First-principles data

We ran GFN1-xTB (tight binding) on Sn₃SiGe₄ (space group P4̄3m, #215) and found that its volume is 26.7 Å³/atom. When PbSnAs2 (space group P-6m2) is calculated with rSCAN, the mean carrier speed at the Fermi energy is 7.430 10⁵ m/s. When GaIn₂K (space group F4̄3m, #216) is calculated with PBEsol, the min. optical phonon freq. at Γ (imag. as negative) is 61.40 1/cm. We ran PBE on Ni₃LiNa₂O₆ (space group P1̄, #2) (-4.5% biaxial strain in the (010) plane, other dimensions held) and found that its electronic density of states near the Fermi level (within about 0.4 eV) is 0.291 states/eV per atom, its spin polarization near the Fermi level is 93.44 % and its largest on-site spin moment is 0.813 μB. When LuTaO₄ (lutetium tantalate) (space group P4̄m2, #115) (at 3 GPa) is calculated with PBE0@PBE, the theoretical minimum direct band gap is 5.709 eV. When Sn₂Ge₂Se₃Te (space group P4/mmm, #123) is calculated with PBEsol, the volume is 25.2 Å³/atom. When SnSi4Ge5 (space group Cm) (+3% uniaxial strain along [001]) is calculated with GFN1-xTB (tight binding), the strain energy per atom is 7.170 meV atom⁻¹ and the uniaxial stress (tension positive) is 3.217 GPa. We ran PBE on Ga₂BaLi₂ (space group I4/mmm, #139) and found that its E_f is -0.31 eV atom⁻¹. We ran PBE on a nanosheet of TiZrTe₄ (+1.2% biaxial strain in its plane) and found that its strain energy per atom is 1.831 meV atom⁻¹ and its mean in-plane stress (σxx + σyy)/2 (negative in compression) is 0.709 N/m. We ran HSE06@PBE on Sn₂ZrHfSe₈ (space group C2, #5) (-1% biaxial strain in the (010) plane) (remark: doubtful: the step to a band edge, which was taken from another method's bands, may not hold here) and found that its theoretical minimum direct band gap is 1.722 eV. When InGa7P8 (space group P3m1) (+3% biaxial strain in the (0001) plane, other dimensions held) is calculated with GFN1-xTB (tight binding), the strain energy per atom is 20.21 meV atom⁻¹ and the average in-plane stress (σxx + σyy)/2 (tensile > 0) is 4.396 GPa. We ran PBEsol on AlGaSeS (space group P3m1, #156) and found that its CBM effective mass is 0.52 m0. We ran AM05+U on CaMnC2O6 (space group R-3) (on the lattice of CaMgC2O6) and found that its CBM effective mass is 1.37 m0. We ran PBE on YB₅C (space group P4mm, #99) and found that its theoretical Eg is 0.00 eV. When BaSrCrO3 (space group Imm2) is calculated with PBEsol (remark: not the ground state), the electronic density of states near the Fermi level (within about 0.2 eV) is 0.308 states/eV per atom and the spin polarization near the Fermi level is 55.47 %. When ZrTiO₄ (zirconium titanate) (space group I4̄m2, #119) is calculated with PBE, the E_f is -3.20 eV atom⁻¹. Experiment gives ZrTiO4 (alloy, Pbcn) a formation enthalpy of -2024 kJ/mol (298 K, oxide-melt solution calorimetry). When ZnSO₄ (zinc sulfate) (space group F4̄3m, #216) (at 3 GPa) is calculated with PET-OMat-S (machine-learned potential), the volume is 19.4 Å³/atom. Experimentally, ZnSO4 (Pnma) at ambient pressure has a volume of 11.48 Å³/atom (diffraction). When dhcp aluminum is calculated with PBE, the volume is 16.5 Å³/atom. As measured, Al (Fm-3m) has a volume of 16.41 Å³/atom (diffraction). When Hg₃Cd₂S₃Se₂ (space group R3m, #160) is calculated with HSEsol, the theoretical Eg is 0.45 eV. We ran PBE on Co₄Y₃LaSi₄ (space group P4mm, #99) and found that its total magnetic moment per atom is 0.10 μB per atom. When Au2PdIn (space group P3m1) is calculated with SevenNet-l3i5 (machine-learned potential), the min. optical phonon freq. at Γ (imag. as negative) is 51.05 1/cm. We ran PBEsol+D3 on Cu₂NF (space group P4̄m2, #115) (-0.8% biaxial strain in the (001) plane) and found that its electronic density of states near the Fermi level (within about 0.2 eV) is 0.330 states/eV per atom and its mean carrier speed at the Fermi energy is 3.469 10⁵ m/s. When In₄YN₅ (space group I4/m, #87) is calculated with PBEsol (remark: doubtful: it includes the strain energy of another functional's geometry), the E_f is -0.24 eV atom⁻¹. We ran PBE on SnSi₃Ge₄ (space group P4̄m2, #115) (+1.6% uniaxial strain along [001], other dimensions held) and found that its average nearest-neighbour interatomic distance is 2.480 angstrom, its smallest first-neighbour distance of germanium is 2.453 angstrom and its distance from Ge to its farthest first-shell neighbor is 2.635 angstrom. When RhMn₃N (space group Pm3̄m, #221) (+3.6% biaxial strain in the (001) plane) is calculated with PBEsol (remark: doubtful), the mass per unit volume is 8.712 g/cm³, the average nearest-neighbour interatomic distance is 2.026 angstrom, the smallest first-neighbour distance of manganese is 1.822 angstrom, the distance from Mn to its farthest first-shell neighbor is 1.920 angstrom and the strain perpendicular to the (001) plane is -1.691 %. We ran GLLB-SC on Ge₂STe (space group Cm, #8) (+2% biaxial strain in the (001) plane) and found that its reciprocal of the direction-averaged inverse hole effective mass is 0.338 m0. We ran PBEsol on InGa₂AsSb₂ (space group P3m1, #156) and found that its volume is 28.5 Å³/atom. When BiAsCr₂O₆ (space group R3, #146) is calculated with PET-OMat-S (machine-learned potential) (remark: without LO-TO splitting), the ω_max(Γ) is 596 1/cm. We ran PBEsol on Ga4AlP5 (space group R3m) (+6.75% shear strain between [11-20] and [1-100]) and found that its reciprocal of the direction-averaged inverse hole effective mass is 0.235 m0, its strain energy per atom is 16.09 meV atom⁻¹ and its τ_shear is 3.770 GPa. We ran WC on WS₂ (tungsten disulfide) (space group Fd3̄m, #227) and found that its electronic density of states near the Fermi level (within about 0.4 eV) is 0.463 states/eV per atom. We ran EAM (force field) on Co (space group Cmcm) and found that its energy relative to the I4/mmm phase is 124.2 meV atom⁻¹. We ran BLYP on Ni₅CoFeMn (space group Pmm2, #25) (remark: doubtful: it includes the strain energy of another functional's geometry) and found that its E_f is -0.03 eV atom⁻¹.